PdAu4Ag3 in No. 139 / r²SCAN+D3(BJ)+SOC / V/N: 17 Å³ per atom
CdPbPSb in No. 24 / PET-OMat-S (machine-learned potential) / V/N: 33 Å³ per atom
AuAlSe2 in No. 122 / MACE-MPA-0 (machine-learned potential) / V/N: 25 Å³ per atom
Li3SbO4 in No. 139 / DFT (PBEsol) / V/N: 9 Å³ per atom; vs experiment: Li3SbO4 (P2/c): volume = 9.49 Å³/atom (293 K, diffraction)
Hf2NbFe4Ge4 in No. 71, FM spin arrangement / r2SCAN meta-GGA / V/N: 15 Å³ per atom
C6H6N2OS2 in No. 4 / vdW-DF2 / V/N: 12 Å³ per atom; vs experiment: volume = 11.79 Å³/atom (203 K, diffraction)
In2Te3 in No. 42 / r²SCAN+D3(BJ) / V/N: 32 Å³ per atom; vs experiment: In2Te3 (F-43m): volume = 35.18 Å³/atom (diffraction)
PbAs2O6 in No. 162, at p = 7.5 GPa / DFT (PBEsol) / V/N: 12 Å³ per atom